{"formula": "Cs2Na2ZrS3Se", "sg": "P1", "xc": "AM05", "volume per atom [A^3/atom]": 38.7}
{"formula": "Nb3Rh", "sg": "Pm-3n", "xc": "optPBE-vdW", "volume per atom [A^3/atom]": 17.3, "expt.": "volume = 16.73 Å³/atom (diffraction)"}
{"formula": "FrBr2", "sg": "C2/m", "xc": "DFT-PBEsol", "volume per atom [A^3/atom]": 44.8}
{"formula": "Hf3NbC2N2", "sg": "Pmm2", "xc": "DFT-r2SCAN", "volume per atom [A^3/atom]": 11.8}
{"formula": "Cd3Al2GaSb3Te3", "sg": "Cm", "xc": "PET-MAD-S 1.6 (machine-learned potential)", "volume per atom [A^3/atom]": 32.1}
{"formula": "Cs2VI3F", "sg": "Immm", "case": "+3% uniaxial strain along [010]", "xc": "HISS", "volume per atom [A^3/atom]": 37.9}
{"formula": "ScZrAl4", "sg": "F-43m", "xc": "DFT-PBEsol", "volume per atom [A^3/atom]": 17.5}
{"formula": "CaPbGa2O5", "sg": "Cm", "xc": "DFT-PBEsol", "volume per atom [A^3/atom]": 12.8}
{"formula": "zinc-blende magnesium selenide", "xc": "vdW-DF-C09", "volume per atom [A^3/atom]": 26.7}
{"formula": "ordered Ta0.75Nb0.25Te2", "sg": "R-3m", "xc": "DFT (LDA)", "volume per atom [A^3/atom]": 25.6}
{"formula": "Al3P2As", "sg": "C222", "case": "at 3 GPa", "xc": "GFN1-xTB (tight binding)", "volume per atom [A^3/atom]": 20.6}
{"formula": "AuGaTe2", "sg": "I-42d", "xc": "optB88-vdW", "volume per atom [A^3/atom]": 31.7}